Calculated properties

crystal, space group, case, functional, result, experimental value
Li2VO3, C2/m, -, r2SCAN+U, heat of formation -2.46 eV per atom, -
W5Ge3, P4/nmm, -, DFT (r2SCAN), K_0 245 GPa, -
tetragonal Ca6Sn13Te20, No. 123, -, r2SCAN+rVV10, heat of formation -0.75 eV per atom, -
rhombohedral Y12ScMg45, No. 160, -, DFT (r2SCAN), mass density 2.53 g/cm³; E_hull (compound itself excluded from the hull) 24 meV atom⁻¹; cohesive energy E_c 2.31 eV per atom; total DOS at the Fermi energy 0.64 per eV per atom, -
Fe3Ni20B6, Fm-3m, -, DFT (r2SCAN), magnetic moment per atom 0.50 μB/atom, -
rhombohedral ordered LaW0.5Mo0.5N3, No. 146, -, DFT (r2SCAN), heat of formation -1.12 eV per atom, -
Ta2Pd, P4/nmm, -, DFT (r2SCAN), K_0 210 GPa, -
Ba2BiTaO6, R-3, (11-20) surface, DFT (r2SCAN), γ_surf 0.56 J/m², -
orthorhombic diindium triselenide (In2Se3), No. 70, -, r2SCAN+rVV10, K_0 43 GPa, "In2Se3 (beta' (monoclinic, layered), C2/m): bulk modulus 41.7 GPa (powder, synchrotron XRD in diamond anvil cell)"
rhombohedral SnNbS2, No. 166, -, r2SCAN+rVV10, heat of formation -0.91 eV per atom, -
tetragonal KIr2B2, No. 139, -, r2SCAN+rVV10, magnetic moment per atom 0.00 μB/atom, -
triclinic Ni5OF8, No. 2, -, r2SCAN+U, mass density 4.92 g/cm³, -